With PBEsol, we obtain for the (110) surface of TiCo in Pm-3m (4.2 Å film) (remark: doubtful) a computed VBM–CBM gap of 0.0 eV. As measured, bulk TiCo (Pm-3m) has a band gap of 0 eV (a metal, no gap).
Calculations on CaCdAsI in Pmm2, orthorhombic with PBE0@PBE yield a computed VBM–CBM gap of 2.4 eV.
With PBE, we obtain for KNaMn2Fe2As4 in Cmm2 a computed VBM–CBM gap of 0.0 eV.
With GW (G0W0@PBE), we obtain for zinc-blende AlP in F-43m a computed VBM–CBM gap of 2.2 eV. In experiments on it, the band gap is 2.43 eV (zincblende, 300 K, indirect).
Calculations on HfTiZr3N5 in Imm2 with PBE yield a computed VBM–CBM gap of 0.0 eV.
With GW (G0W0@PBE), we obtain for SnGe2SiO8 in Pm a computed VBM–CBM gap of 3.8 eV.
With HSE06@PBE, we obtain for a sheet of SnBiSbTe4 in R3m (1 layer) a computed VBM–CBM gap of 0.9 eV.
Calculations on a (001)-oriented surface of molybdenum (Mo) in Im3̄m, cubic (t_film = 6.3 Å) with PBEsol yield a computed VBM–CBM gap of 0.0 eV. In the lab, bulk Mo (Im-3m) shows a band gap of 0 eV (a metal, no gap).
Calculations on beta-Ge3N4 in P63/m with HSE06 yield a computed VBM–CBM gap of 3.6 eV.
Calculations on a (110)-oriented surface of cobalt mononitride (CoN) in F4̄3m, cubic (t_film = 9.0 Å) with PW91 yield a computed VBM–CBM gap of 0.0 eV.
With HSE06, we obtain for CuAu-ordered Ga₂PAs in P4̄m2, tetragonal a computed VBM–CBM gap of 1.7 eV. In the lab, Ga2PAs (alloy, F-43m) shows a band gap of 2.0 eV (300 K).
Calculations on SrCl2 in P-62m with rSCAN yield a computed VBM–CBM gap of 5.4 eV. In the lab, SrCl2 (Fm-3m) shows a band gap of 7.5 eV (Cl K and L2).
Calculations on SiGe5C2 in P-42m with PBEsol yield a computed VBM–CBM gap of 0.0 eV.
Calculations on a (112̄0)-oriented surface of InAlZnO₄ in R3m, rhombohedral (t_film = 4.9 Å) with HSEsol yield a computed VBM–CBM gap of 2.6 eV.
Calculations on a (100)-oriented surface of In₂GaP₃ in I4̄m2, tetragonal (t_film = 8.1 Å) with r2SCAN+D3(BJ) yield a computed VBM–CBM gap of 1.4 eV.
Calculations on AlGaSb₂ in P4̄m2, tetragonal with PBE0 yield a computed VBM–CBM gap of 1.8 eV.
With HSE06, we obtain for Ge₂Si₃ in C2/m, monoclinic a computed VBM–CBM gap of 1.0 eV.
With PBE0+D3(BJ)-ATM, we obtain for VZr2NbO8 in I-4 a computed VBM–CBM gap of 3.4 eV.
With LAK, we obtain for ScInAl₂O₆ in Imm2, orthorhombic a computed VBM–CBM gap of 3.2 eV.
With PBEsol, we obtain for chromium trifluoride (CrF₃) in R3̄c, rhombohedral a computed VBM–CBM gap of 1.1 eV.
Calculations on CdHgZnTe₃ in Imm2, orthorhombic with PBE (remark: doubtful: the gap is so narrow that the bands may be crossed or inverted) yield a computed VBM–CBM gap of 0.1 eV.
Calculations on Ni₃In₂Sb₂ in Cm, monoclinic with r2SCAN yield a computed VBM–CBM gap of 0.0 eV.
With PBE0@PBE, we obtain for a (100)-oriented surface of sodium aurate (NaAuO₂) in C2/m, monoclinic (t_film = 6.0 Å) a computed VBM–CBM gap of 3.6 eV.
With vdW-DF2, we obtain for Al₅GaSb₆ in Cm, monoclinic a computed VBM–CBM gap of 0.8 eV.
Calculations on the (110) surface of diamond cubic Si in Fd-3m (7.7 Å film, hydrogen-capped) with vdW-DF-cx yield a computed VBM–CBM gap of 1.2 eV. Experimentally, bulk Si (diamond structure, Fd-3m) has a band gap of 1.12 eV.
Calculations on a (100)-oriented surface of SiGeN₂O in P2₁, monoclinic (t_film = 4.8 Å) with LDA yield a computed VBM–CBM gap of 2.8 eV.
Calculations on a 2D slab of TaNbSe₂Te₂ in Cm, monoclinic (2 ML) with PBE+D3(BJ) yield a computed VBM–CBM gap of 0.0 eV.
Calculations on MgH₄ZnO₄ in P2/m, monoclinic with PBE+D3 yield a computed VBM–CBM gap of 3.2 eV.
Calculations on Cs₂Li₂Br₃Cl in P4mm, tetragonal with r2SCAN yield a computed VBM–CBM gap of 4.9 eV.
Calculations on NaCl-type cesium hydride with PBE yield a computed VBM–CBM gap of 2.3 eV. Measurements on it find a band gap of 4.4 eV (at zero pressure).
Calculations on a (001)-oriented surface of FeCoP in Pnma, orthorhombic (t_film = 6.5 Å) with PBEsol yield a computed VBM–CBM gap of 0.0 eV.
Calculations on a 2D slab of NbMoS₄ in Cm, monoclinic (2 ML) with PBEsol yield a computed VBM–CBM gap of 0.0 eV.